Simulation summary

In experiments on OPb (Pbcm), the volume is 19.22 Å³/atom (diffraction). When massicot (OPb) (started as Pca21) is calculated with rev-vdW-DF2, the mean atomic volume is 19.6 Å³/atom.

We ran DFT-PBE on trigonal GaIn$_{3}$N$_{4}$ in P3m1, #156 (+1.6% uniaxial strain along [0001]) and found that its mean atomic volume is 15.1 Å³/atom.